Computed values

DFT (r2SCAN) run on HfZrTi2S8 (C2/m) finished: ΔE_f = -1.64 eV per atom
DFT-PBEsol run on lithium nickel oxide (LiNiO2) (Imma) finished: V/N = 8.0 Å3/atom
MACE-MPA-0 (machine-learned potential) run on Zn2Mn3O5 (I4/mmm) (remark: without LO-TO splitting) finished: ω_max(Γ) = 413 1/cm
PET-OMat-S (machine-learned potential) run on YScAlN3 (Imm2), under biaxial strain of -3% in the (010) plane, other dimensions fixed finished: strain energy per atom = 33.85 meV per atom, ⟨σ_∥⟩ (tension positive) = -16.89 GPa
DFT-PBEsol run on Be3ZnO3Se (Pm) (remark: doubtful) finished: orientationally averaged effective hole mass (harmonic average) = 0.418 m₀
DFT (r2SCAN) run on CsInS2 (I4/mcm) finished: m_e* = 0.33 m₀
DFT-PBE run on Ta2O5 (Cmmm), +0.5% biaxial strain in the (100) plane finished: orientationally averaged effective hole mass (harmonic average) = 2.262 m₀, strain energy per atom = 0.950 meV per atom, ⟨σ_∥⟩ (tension positive) = 2.336 GPa
HSE06@PBE run on GaAlO3 (Pmn2_1) finished: calculated minimum direct band gap = 4.335 eV; vs experiment: GaAlO3 (alloy, R-3c): band gap = 6.45 eV (film, XPS energy-loss onset)